* V5S4 [#87], C dopant on a S site, 1 out of 12: LDA electronic density of states near the Fermi level (within about 0.4 eV) 0.654 states/eV per atom
* SnPb4Se2Te3 [#8]: r²SCAN E_f -0.51 eV per atom
* Ti5Nb3CN7 [Cm], W substituting for Ti (site 3 of 4), 1 in 10: HSE electronic density of states near the Fermi level (within about 0.4 eV) 0.281 states/eV per atom
* FeKSe2 [#15], Mn dopant on a Fe site, 1 out of 8: LDA calculated widest band gap in the vicinity of the Fermi level 0.212 eV, calculated energy gap between occupied and unoccupied states 0.000 eV
* ordered Sn0.125Ge0.75Si0.125 [#146], neutral antisite Ge on the Sn sublattice, 32-atom simulation cell: r²SCAN mean radial displacement of the defect's first coordination shell (positive outward) -0.122 angstrom, maximum host-atom displacement 0.144 angstrom
* Nb3Ta2C2N3 [#156], P dopant on a C site (next to 6 Ta), 1 out of 8: r2SCAN+SOC electronic density of states near the Fermi level (within about 0.4 eV) 0.424 states/eV per atom
* CoV3 [#223]: AM05 electronic density of states near the Fermi level (within about 0.4 eV) 1.066 states/eV per atom
* ordered Zn0.5Cd0.5O2 [#14]: MACE-MPA-0 (machine-learned potential) bulk modulus B 126 GPa
* Au2Sb [#194], (0001)-oriented surface, t_film = 17.1 Å: r²SCAN average nearest-neighbor distance 2.757 angstrom, height difference between the highest and lowest nuclei in the film 16.20 angstrom, minimum nearest-neighbour distance 2.722 angstrom
* Mo4AlS8 [F-43m]: GGA-PBEsol unit-cell edge length a 9.662 angstrom; vs experiment: a = 9.729 Å (300 K, X-ray powder diffraction)
* AlB2-type TaB2 [#191], Ca dopant on a Ta site, 1 out of 24: HSE substitution energy 0.65 eV
* NiPt2Fe [#123], W dopant on a Ni site, 1 out of 8: GGA-PBEsol substitution energy -0.13 eV
* HgCdMg3SeTe4 [#1]: r²SCAN average electron effective mass 0.17 m₀
* Ni4La4Ge2AsP [#44]: r²SCAN calculated energy band gap 0.00 eV
* Sn2Al3RuSc3 [#189]: vdW-DF-cx electronic density of states near the Fermi level (within about 0.2 eV) 0.334 states/eV per atom
* AgNCO [#63], Si dopant on an O site, 1 out of 8: r2SCAN+D3(BJ)-ATM net magnetic moment of the simulation cell (spin only) 2 Bohr magnetons, maximum local spin moment 0.168 Bohr magnetons
* double perovskite ScBa2SbO6, Bi dopant on a Sb site, 1 out of 4: r2SCAN+rVV10 (remark: doubtful: it includes the strain energy of another functional's geometry) substitution energy 3.13 eV
* Zn7AuY2 [#115]: r2SCAN+SOC electronic density of states near the Fermi level (within about 0.4 eV) 0.496 states/eV per atom
* RbC [Pnma], (010) surface, 9.4 Å film: HISS+SOC ionisation energy 4.13 eV
* NaAgF2 [C2/m], (100) surface, 8.2 Å film: GGA-PBEsol calculated energy band gap 2.02 eV
* LuLaCs2S4 [#164], neutral O interstitial defect, 32-site supercell, all Δμ = 0 relative to the elemental phases: BEEF-vdW (remark: doubtful: it includes the strain energy of another functional's geometry) formation energy E_f -0.87 eV
* Ga2S2Se [#109], Al dopant on a Ga site, 1 out of 12: r²SCAN substitution energy -0.96 eV
* Ga2S3 [#36], isolated sheet, 2L: LDA electron affinity (EA) 5.02 eV
* Pb3S2Se [Immm], (100) surface, 6.3 Å film: HSEsol+SOC calculated energy band gap 0.00 eV
* Ta2Hf3Se10 [#12]: r2SCAN+D3(BJ) electronic density of states near the Fermi level (within about 0.4 eV) 0.282 states/eV per atom
* Co2CaSi2N [#139]: GGA-PBEsol electronic density of states near the Fermi level (within about 0.4 eV) 0.488 states/eV per atom
* Mo6Ta [#139], (100)-oriented surface, t_film = 6.3 Å: GGA-PBEsol (remark: doubtful: the cells may differ in a second way, such as a distortion that only some of them made, so their differences needn't come from the stated change) surface energy 3.65 J/m^2
* Si [P21/m], (010) surface, 5.8 Å film, hydrogen-capped: HSE centre-to-centre vertical distance between the film's highest and lowest atoms other than hydrogen 3.953 angstrom, minimum pair distance r_min (H atoms omitted) 2.308 angstrom
* D022 Ni3Mo [#139], neutral antisite Mo on the Ni sublattice (site 1 of 2), 36-atom simulation cell: r²SCAN mean radial displacement of the defect's first coordination shell (positive outward) 0.039 angstrom, maximum host-atom displacement 0.065 angstrom
* Hf5YN6 [#12], (010)-oriented surface, t_film = 4.8 Å: HSE vacuum work function 3.49 eV
* Pb2CaTe3 [#164]: r2SCAN+SOC (remark: doubtful: it includes the strain energy of another functional's geometry) E_f -0.89 eV per atom
* Mg2BaLi2Si2 [#166]: r²SCAN (remark: doubtful: it includes the strain energy of another functional's geometry) E_f -0.36 eV per atom